First-principles data

Crystal; Space group; Case; expt.; Theory; Remark; Result
monoclinic Be2Zn2Te3S; Cm; -; -; DFT (r2SCAN); -; formation energy -0.59 eV per atom
monoclinic calcium aluminum silicon nitride; P21; -; -; DFT (r2SCAN); without LO-TO splitting; top zone-centre optical mode 914 1/cm
trigonal InAl2PAs2; P3m1; +2% [0001] uniaxial strain; -; DFT (LDA); -; computed bandgap 0.60 eV
TiMoGe; Pmmn; -; -; DFT (r2SCAN); -; formation energy -0.46 eV per atom
trigonal W2MnS4Se2; P3m1; -; -; hybrid DFT (HSE06); not the ground state; "D(E) averaged from about 0.2 eV below to about 0.2 eV above EF 0.124 states/eV per atom; near-EF spin polarization 99.97 %; largest single-site spin moment (m_max) 3.693 Bohr magnetons"
CdHg2Zn2Te5; R3m; -; -; hybrid DFT (HSE06); -; computed bandgap 0.88 eV
rhombohedral CdPbSSe; R3m; -; -; hybrid DFT (HSE06); -; computed bandgap 1.57 eV
triclinic W8NbMo; P-1; -1.5% biaxial strain parallel to (001); -; DFT (r2SCAN); without LO-TO splitting; top zone-centre optical mode 276 1/cm
rhombohedral Na3VH6; R-3; -; -; PBEsol+SOC; -; magnetization M 0.20 μB per atom
Rb2HfF6; Fm-3m; -; -; hybrid DFT (HSE06); -; computed minimum direct band gap 9.161 eV
hexagonal Ti4C2PSe; P-6m2; -; -; TPSS; doubtful: it includes the strain energy of another functional's geometry; formation energy -1.16 eV per atom
tetragonal Sc2RuZn2; I4/mmm; -; -; PET-OMat-S (machine-learned potential); without LO-TO splitting; top zone-centre optical mode 311 1/cm
CaFeMnGe2; I-4m2; -; -; hybrid DFT (HSE06); -; magnetization M 1.43 μB per atom
TiPd2; I4/mmm; +3% uniaxial strain along [100]; -; DFT (r2SCAN); doubtful; strain energy -5.821 meV atom⁻¹
V2Ni5Pd; I4/mmm; -; -; DFT (r2SCAN); -; formation energy -0.13 eV per atom
indium monoantimonide-IV; Cmcm; uniaxial strain ∥ [001]: +2.4%, transverse dimensions constant; -; DFT-PBEsol; -; "D(E) averaged from about 0.4 eV below to about 0.4 eV above EF 0.384 states/eV per atom; uniaxial normal stress (compression negative) 1.348 GPa"
hexagonal TiPtSi; P-62m; -; -; PET-MAD-S 1.6 (machine-learned potential); -; minimum optical phonon frequency ω_min at the Γ point (imaginary modes negative) 66.71 1/cm
tetragonal MgNb2Si2; P4/mbm; -; -; hybrid DFT (HSE06); -; cell volume per atom 15.9 A^3/atom
orthorhombic RuPtGeSi; Pmc21; -; -; hybrid DFT (HSE06); doubtful: it includes the strain energy of another functional's geometry; formation energy -0.69 eV per atom
orthorhombic MgPt5; Cmmm; -; -; EAM (force field); -; minimum optical phonon frequency ω_min at the Γ point (imaginary modes negative) 85.98 1/cm
tetragonal copper monoxide; P42/mmc; -; CuO (monoclinic (tenorite), C2/c): highest zone-centre phonon = 625 cm⁻¹ (powder, 300 K, Raman spectroscopy); PET-MAD-S 1.6 (machine-learned potential); without LO-TO splitting; top zone-centre optical mode 544 1/cm
rhombohedral Mg2Al3GaO8; R-3m; -; -; MACE-MPA-0+D3(BJ) (machine-learned potential); -; cell volume per atom 9.8 A^3/atom
orthorhombic Ba2ZnO3; Immm; -; -; DFT (LDA); -; computed minimum direct band gap 2.063 eV
tetragonal Au5InP; P4/mmm; -; -; r2SCAN+rVV10; -; computed bandgap 0.00 eV
monoclinic Mn2Fe3; C2/m; -; -; DFT-PBEsol; -; magnetization M 1.52 μB per atom
trigonal TiP2O6F2; P-3m1; -; -; SevenNet-l3i5+D3(BJ) (machine-learned potential); -; cell volume per atom 13.0 A^3/atom
rhombohedral HgIn4Sb4S; R3m; -; -; DFT (r2SCAN); -; formation energy -0.24 eV per atom
trigonal Ti2SiO6; P-31m; -; -; HSE06+BSE; -; "Eb^exc of the direct-exciton ground state 0.568 eV; lowest bright exciton energy 3.305 eV; RI at 589 nm (incl. excitons) 2.647"
triclinic Na3InI5Cl; P1; -; -; TASK; -; computed bandgap 2.69 eV
NiAs-type PtSn; -; +1.5% biaxial strain parallel to (0001); unstrained PtSn (P63/mmc): volume = 19.81 Å³/atom (diffraction); PET-OMat-S (machine-learned potential); -; cell volume per atom 21.2 A^3/atom
GeSi3C3Sn; Pmm2; -; -; r2SCAN+rVV10; -; cell volume per atom 15.2 A^3/atom
tetragonal Pd5SnGe; P4/mmm; -; -; optB88-vdW; -; cell volume per atom 16.5 A^3/atom